First-principles data

Hg₆S₂SeTe₃ [P3m1, No. 156] by Stillinger-Weber (force field) -> second-order elastic constant C44 15.53 GPa, isotropic Poisson ratio (VRH) 0.352, longitudinal sound velocity v_l (polycrystalline) 2.964 km s⁻¹, v_t (polycrystal) 1.417 km s⁻¹, elastic-constant Debye temperature T_D 153.3 K
Nb₂Mg₂O₇ [C2/m, No. 12] by MACE-MPA-0 (machine-learned potential) -> lowest optical phonon frequency at Γ (imaginary shown as negative) 44.41 1/cm
Ir₃Ce [R3̄m, No. 166], +1.6% uniaxial strain along [11-20] by PET-OMat-S (machine-learned potential) -> V/N 18.2 A^3/atom [expt.: unstrained Ir3Ce (R-3m): volume = 17.65 Å³/atom (diffraction)]
Bi4SnS4 [C2/m] by PET-OMat-S (machine-learned potential) -> ΔH_f -0.15 eV/atom